{"compound": "L12 LaSn3", "space_group": "Pm-3m, cubic", "system": "+0.75% uniaxial strain along [001]", "method": "DFT-PBEsol", "remark": "without LO-TO splitting", "highest-frequency Γ mode without LO–TO splitting [cm^-1]": 147}
{"compound": "SnSi2", "space_group": "Cm", "system": "+3.6% uniaxial strain along [100]", "method": "DFT-PBEsol", "distance from silicon to the furthest atom in its first coordination sphere [Å]": 2.602, "strain averaged over the two transverse directions [%]": -0.902}
{"compound": "PdPt", "space_group": "Imma, orthorhombic", "method": "EAM (force field)", "average volume per atom [Å³/atom]": 14.7}
{"compound": "ZnCu2O3", "system": "2D form", "method": "DFT-PBE", "mean density of states in a window of roughly ±0.2 eV centred on E_F [states/eV per atom]": 0.341}
{"compound": "B4AsSb3", "space_group": "Cm, monoclinic", "system": "at 0.5 GPa", "method": "PET-OMat-S (machine-learned potential)", "average volume per atom [Å³/atom]": 17.2}
{"compound": "Ge2InSbTe5", "space_group": "R3m, rhombohedral", "method": "rev-vdW-DF2", "mean density of states in a window of roughly ±0.2 eV centred on E_F [states/eV per atom]": 0.269}
{"compound": "ScPb2SbO6", "space_group": "P4/mmm, tetragonal", "system": "-3% uniaxial strain along [110]", "method": "DFT-PBEsol", "strain averaged over the two transverse directions [%]": 0.779}
{"compound": "TaInPCl", "system": "sheet, -1.5% biaxial strain in its plane", "method": "DFT-PBE", "remark": "without LO-TO splitting", "highest-frequency Γ mode without LO–TO splitting [cm^-1]": 442}
{"compound": "PbZrS3", "space_group": "Pnma, orthorhombic", "system": "-3.6% biaxial strain in the (010) plane", "method": "PET-OMAD-S (machine-learned potential)", "energy relative to the unstrained structure [meV atom⁻¹]": 13.96, "avg. in-plane stress (+ = tension) [GPa]": -2.948}
{"compound": "ordered Ga0.125Al0.875As", "space_group": "P-4m2, tetragonal", "system": "+3% biaxial strain in the (001) plane", "method": "DFT (r2SCAN)", "perpendicular strain ε_⊥ along the (001) normal [%]": -2.916}
{"compound": "Ga6AlP2As5", "space_group": "R3m", "system": "+1% uniaxial strain along [0001]", "method": "DFT (LDA)", "electron band mass [mₑ]": 0.05}
{"compound": "NbSeTe", "space_group": "P-6m2", "method": "PBE+D3(BJ)", "mean density of states in a window of roughly ±0.2 eV centred on E_F [states/eV per atom]": 1.073, "modulus of rigidity (Hill average) [GPa]": 15.15, "Hill Young's modulus E_H [GPa]": 41.01, "elastic stiffness c11 [GPa]": 86.00, "elastic stiffness c12 [GPa]": 61.14, "elastic stiffness c13 [GPa]": 16.49}
{"compound": "Fe2Ni2N", "space_group": "P4/mmm", "system": "+2.4% biaxial strain in the (001) plane", "method": "DFT-PBE", "magnetic moment [μB per atom]": 1.27}
{"compound": "Pt2ZnAg", "space_group": "P4/mmm, tetragonal", "system": "-2% biaxial strain in the (001) plane", "method": "DFT-PBEsol", "avg. in-plane stress (+ = tension) [GPa]": -4.182}
{"compound": "Na2Ba6BiAsO12", "space_group": "R-3", "method": "DFT (LDA)", "calculated smallest direct gap [eV]": 2.119}
{"compound": "ordered Hf0.5Zr0.5N", "space_group": "P4mm, tetragonal", "system": "+1% biaxial strain in the (001) plane", "method": "DFT-PBEsol", "mean density of states in a window of roughly ±0.4 eV centred on E_F [states/eV per atom]": 0.312, "avg. in-plane stress (+ = tension) [GPa]": 6.175}
{"compound": "Al2BP3", "space_group": "P3m1", "method": "SCAN", "average volume per atom [Å³/atom]": 17.5}
{"compound": "TiNiGe2Si2", "space_group": "F222", "method": "DFT-PBEsol", "mean density of states in a window of roughly ±0.2 eV centred on E_F [states/eV per atom]": 0.611}
{"compound": "CaF2", "space_group": "Fm-3m", "method": "SevenNet-0 (machine-learned potential)", "aggregate compressional wave velocity V_P [km/s]": 6.242, "v_t (polycrystal) [km/s]": 3.355, "Debye temperature from elastic wave velocities [K]": 462.7, "experimental value": "longitudinal speed of sound 6.679 km/s (295.5 K, Hill average of single-crystal constants), transverse speed of sound 3.62 km/s (fluorite), Debye temperature 513.6 K (from elastic constants, ultrasonic elastic constants at low temperature)"}
{"compound": "TiSiC2", "space_group": "P3m1, trigonal", "method": "SevenNet-l3i5 (machine-learned potential)", "frequency of the lowest Γ-point optical mode (negative values denote imaginary frequencies) [cm^-1]": 163.9}
{"compound": "ordered GeSe0.5Te0.5", "system": "2D form", "method": "HSE06@PBE", "EA [eV]": 3.36}
{"compound": "ScBN2", "space_group": "P3m1, trigonal", "system": "at 5 GPa", "method": "PET-OMat-S (machine-learned potential)", "elastic stiffness c11 [GPa]": -539.9, "elastic stiffness c12 [GPa]": 860.9, "elastic stiffness c13 [GPa]": 164.1, "elastic stiffness c33 [GPa]": 400.1, "elastic stiffness c44 [GPa]": -282.4}
{"compound": "PtIrGeSi", "space_group": "Pm", "method": "DFT-PBEsol", "mean density of states in a window of roughly ±0.2 eV centred on E_F [states/eV per atom]": 0.154}
{"compound": "AlP", "space_group": "P-6m2, hexagonal", "system": "at 2 GPa", "method": "r²SCAN+rVV10", "average volume per atom [Å³/atom]": 16.2}
{"compound": "SrN2", "space_group": "I4/mmm, tetragonal", "method": "DFT-PBE", "remark": "without LO-TO splitting", "highest-frequency Γ mode without LO–TO splitting [cm^-1]": 1536}
{"compound": "FeCo2Pd", "space_group": "P4/mmm, tetragonal", "method": "EAM (force field)", "modulus of rigidity (Hill average) [GPa]": 54.11, "Hill Young's modulus E_H [GPa]": 146.4, "elastic stiffness c11 [GPa]": 200.6, "elastic stiffness c12 [GPa]": 149.2, "elastic stiffness c13 [GPa]": 147.8, "elastic stiffness c33 [GPa]": 200.8}
{"compound": "PdAu2In3", "space_group": "R3m, rhombohedral", "system": "at 2 GPa", "method": "DFT-PBE", "average volume per atom [Å³/atom]": 22.4}
{"compound": "MgHgCrF6", "space_group": "P42nm", "method": "PBE+U", "cell length a [Å]": 4.931, "length of lattice vector c [Å]": 10.32}
{"compound": "wurtzite CuCl", "space_group": "P63mc", "system": "-1% biaxial strain in the (0001) plane", "method": "PW91", "energy relative to the unstrained structure [meV atom⁻¹]": 0.648, "avg. in-plane stress (+ = tension) [GPa]": -0.547}
{"compound": "ordered HgS0.5Te0.5", "space_group": "P3m1, trigonal", "system": "+1% uniaxial strain along [0001]", "method": "PET-OMat-S (machine-learned potential)", "average volume per atom [Å³/atom]": 32.0}
{"compound": "TiWO5", "space_group": "Pmc2_1, orthorhombic", "method": "hybrid DFT (HSE06)", "calculated smallest direct gap [eV]": 3.744}
{"compound": "CoWP", "space_group": "Pnma, orthorhombic", "method": "DFT-PBE", "cell length a [Å]": 5.786, "length of lattice vector b [Å]": 3.754, "length of lattice vector c [Å]": 6.747, "calculated density [g/cm3]": 12.41, "⟨d_NN⟩ [Å]": 2.251, "shortest W–neighbor distance in the first coordination shell [Å]": 2.382}